## rubidium sodium scandium bromide Rb<sub>2</sub>NaScBr<sub>6</sub> (space group I4/m), iodine-for-bromine substitution (2-fold site), sublattice concentration 1/30
r2SCAN meta-GGA results
lattice constant a: 7.643 Å
lattice constant c: 11.35 Å
mean distance from the doped site to its 2 nearest neighbours: 2.959 Å
change in volume per atom: 0.842 %

## TaNbV2N4 (space group P-6m2), O substituting for N (next to 3 Ta and 3 V), 1 in 16
r2SCAN meta-GGA results
lattice constant a: 2.872 Å
lattice constant c: 10.80 Å
mean distance from the doped site to its 6 nearest neighbours: 2.178 Å
change in volume per atom: 0.289 %

## La<sub>4</sub>Cu<sub>4</sub>O<sub>4</sub>SSe<sub>3</sub> (space group P4mm)
HSE06 hybrid DFT results
lattice constant a: 5.717 Å
lattice constant c: 8.790 Å

## CoSb2O3Br2, F substituting for O (site 2 of 2) in a sheet, 1 in 12
r2SCAN meta-GGA results
remark: not the ground state
lattice constant a: 5.270 Å
lattice constant b: 8.291 Å
height between the outermost atoms: 5.913 Å
mean distance from the doped site to its 3 nearest neighbours: 2.217 Å
change in area per atom: 2.114 %

## hafnium zirconium niobium sulfide Hf<sub>2</sub>ZrNb<sub>2</sub>S<sub>10</sub> (space group P3m1), tantalum-for-niobium substitution (site 1 of 2), sublattice concentration 1/6
r²SCAN+D3(BJ) results
lattice constant a: 3.539 Å
lattice constant c: 29.33 Å
mean distance from the doped site to its 6 nearest neighbours: 2.484 Å
change in volume per atom: -0.015 %

## Ag2ZnSnS3Te (space group P1), Cl substituting for Te, 1 in 5
r2SCAN meta-GGA results
lattice constant a: 5.680 Å
lattice constant b: 5.670 Å
lattice constant c: 7.245 Å
mean distance from the doped site to its 4 nearest neighbours: 2.820 Å
change in volume per atom: -0.844 %

## monoclinic fergusonite LuNbO<sub>4</sub>, selenium-for-oxygen substitution (3-fold site), sublattice concentration 1/16
HSE06 hybrid DFT results
lattice constant a: 7.226 Å
lattice constant b: 11.22 Å
lattice constant c: 5.125 Å
mean distance from the doped site to its nearest neighbour: 2.472 Å
change in volume per atom: 7.248 %

## V-Al compound V<sub>3</sub>Al (space group P4/mmm), titanium-for-vanadium substitution (9-fold site), sublattice concentration 1/24
r2SCAN meta-GGA results
lattice constant a: 3.073 Å
lattice constant c: 5.870 Å
mean distance from the doped site to its 9 nearest neighbours: 2.676 Å
change in volume per atom: 0.805 %

## Zr3Ti3NbN7 (space group Cm), C substituting for N (site 1 of 7), 1 in 21
r2SCAN meta-GGA results
lattice constant a: 10.37 Å
lattice constant b: 3.133 Å
lattice constant c: 9.389 Å
mean distance from the doped site to its 6 nearest neighbours: 2.170 Å
change in volume per atom: 0.346 %

## rubidium strontium calcium arsenide Rb<sub>2</sub>SrCaAs<sub>2</sub> (space group P-4m2)
r2SCAN meta-GGA results
lattice constant a: 5.299 Å
lattice constant c: 7.981 Å

## Hf-Ti-Al compound HfTi<sub>2</sub>Al<sub>4</sub> (space group I4/mmm), lead-for-aluminum substitution, sublattice concentration 1/16
r2SCAN meta-GGA results
lattice constant a: 6.695 Å
lattice constant c: 5.382 Å
mean distance from the doped site to its 9 nearest neighbours: 2.864 Å
change in volume per atom: 1.751 %

## Ba-La compound BaLa<sub>3</sub> (space group R-3m)
r2SCAN meta-GGA results
lattice constant a: 3.847 Å
lattice constant c: 38.77 Å
density: 5.554 g/cm³
mean distance to the nearest neighbour: 3.732 Å
shortest distance between two atoms: 3.693 Å

## CaCu<sub>2</sub>SiS<sub>4</sub> (space group I-42m), cobalt-for-copper substitution, sublattice concentration 1/8
r2SCAN meta-GGA results
lattice constant a: 5.910 Å
lattice constant c: 8.907 Å
mean distance from the doped site to its 4 nearest neighbours: 2.300 Å
change in volume per atom: -0.574 %

## cotunnite HfO<sub>2</sub> (space group Pnma)
HSE06 hybrid DFT results
lattice constant a: 5.533 Å
lattice constant b: 3.318 Å
lattice constant c: 6.468 Å

## Ag (space group Fm-3m)
r2SCAN meta-GGA results
lattice constant a: 4.105 Å
lab value: a = 4.086 Å (fcc, 298 K)

## YbHgSn (space group P63mc)
DFT (PBEsol) results
lattice constant a: 4.801 Å
lattice constant c: 7.462 Å
density: 10.98 g/cm³
mean distance to the nearest neighbour: 2.942 Å
shortest distance between two atoms: 2.859 Å

## Cu<sub>2</sub>ZnSiSe<sub>2</sub>Te<sub>2</sub> (space group Fmm2), germanium-for-silicon substitution, sublattice concentration 1/4
r2SCAN meta-GGA results
lattice constant a: 8.115 Å
lattice constant b: 8.235 Å
lattice constant c: 11.47 Å
mean distance from the doped site to its 4 nearest neighbours: 2.520 Å
change in volume per atom: 0.666 %

## kawazulite (Bi<sub>2</sub>Te<sub>2</sub>Se)
r²SCAN+rVV10 results
lattice constant a: 4.303 Å
lattice constant c: 30.85 Å
lab value: a = 4.28, c = 29.86 Å (tetradymite type, hexagonal axes)

## MnSO<sub>4</sub> (space group Cmcm)
r2SCAN meta-GGA results
lattice constant a: 5.280 Å
lattice constant b: 8.050 Å
lattice constant c: 6.781 Å
density: 3.480 g/cm³
mean distance to the nearest neighbour: 1.577 Å
mean distance from S to its 4 nearest neighbours: 1.477 Å
lab value: a = 5.267, b = 8.046, c = 6.848 Å (diffraction, on the paper's own axes), density 3.46 g/cm³ (α, X-ray density, from lattice constants)

## lanthanum zirconium germanide LaZrGe (space group I4/mmm), tin-for-germanium substitution, sublattice concentration 1/10
r2SCAN meta-GGA results
lattice constant a: 4.305 Å
lattice constant c: 16.74 Å
mean distance from the doped site to its 9 nearest neighbours: 3.194 Å
change in volume per atom: 1.446 %

## Sr-Ca-La-Ir compound SrCa<sub>2</sub>LaIr (space group P4/mmm)
r2SCAN meta-GGA results
lattice constant a: 5.796 Å
lattice constant c: 5.521 Å

## copper indium oxide Cu<sub>6</sub>InO<sub>8</sub> (space group I4/mmm)
r2SCAN meta-GGA results
lattice constant a: 6.457 Å
lattice constant c: 9.128 Å

## La-Au-Bi compound La<sub>3</sub>Au<sub>3</sub>Bi<sub>4</sub> (space group I-43d)
r2SCAN meta-GGA results
lattice constant a: 10.39 Å

## manganese chromium oxide Mn<sub>4</sub>CrO<sub>8</sub> (space group C2/m), cobalt-for-manganese substitution (site 2 of 3), sublattice concentration 1/8
r2SCAN meta-GGA results
remark: not the ground state
lattice constant a: 10.28 Å
lattice constant b: 5.717 Å
lattice constant c: 5.940 Å
mean distance from the doped site to its 6 nearest neighbours: 2.113 Å
change in volume per atom: -2.277 %

## Mo-Pt-Cu compound MoPt<sub>2</sub>Cu (space group Cmmm)
r2SCAN meta-GGA results
lattice constant a: 3.901 Å
lattice constant b: 3.908 Å
lattice constant c: 7.494 Å
density: 15.98 g/cm³
mean distance to the nearest neighbour: 2.687 Å
mean distance from Mo to its 12 nearest neighbours: 2.748 Å

## Sc<sub>4</sub>As<sub>3</sub>Te (space group Cmmm), iodine-for-tellurium substitution, sublattice concentration 1/4
r2SCAN meta-GGA results
lattice constant a: 7.928 Å
lattice constant b: 11.16 Å
lattice constant c: 3.931 Å
mean distance from the doped site to its 6 nearest neighbours: 2.982 Å
change in volume per atom: 0.327 %

## Co-Ni-Cu compound CoNi<sub>3</sub>Cu<sub>2</sub> (space group P3m1)
r2SCAN meta-GGA results
lattice constant a: 2.474 Å
lattice constant c: 12.24 Å
density: 9.263 g/cm³
mean distance to the nearest neighbour: 2.466 Å
shortest distance between two atoms: 2.460 Å

## lithium niobite (LiNbO<sub>2</sub>), lead-for-niobium substitution, sublattice concentration 1/8
r2SCAN meta-GGA results
lattice constant a: 2.960 Å
lattice constant c: 10.48 Å
mean distance from the doped site to its 6 nearest neighbours: 2.368 Å
change in volume per atom: 4.393 %

## Pt<sub>5</sub>S<sub>4</sub>Se<sub>3</sub>Te<sub>3</sub> (space group P1), arsenic-for-sulfur substitution (site 4 of 4), sublattice concentration 1/8
r²SCAN+D3(BJ) results
lattice constant a: 3.763 Å
lattice constant b: 6.381 Å
lattice constant c: 14.01 Å
mean distance from the doped site to its 3 nearest neighbours: 2.537 Å
change in volume per atom: -0.638 %

## Ba<sub>3</sub>NiRu<sub>2</sub>Ir<sub>3</sub>As<sub>6</sub> (space group F222)
r2SCAN meta-GGA results
lattice constant a: 5.819 Å
lattice constant b: 12.76 Å
lattice constant c: 17.25 Å
density: 8.810 g/cm³
mean distance to the nearest neighbour: 2.621 Å
mean distance from As to its 4 nearest neighbours: 2.427 Å

## Na<sub>2</sub>Al<sub>2</sub>SSe<sub>3</sub> (space group C2)
HSE06 hybrid DFT results
lattice constant a: 11.48 Å
lattice constant b: 6.533 Å
lattice constant c: 6.455 Å

## NiAs-type TiSe, manganese-for-titanium substitution, sublattice concentration 1/18
r2SCAN meta-GGA results
lattice constant a: 3.574 Å
lattice constant c: 6.560 Å
mean distance from the doped site to its 6 nearest neighbours: 2.646 Å
change in volume per atom: 5.776 %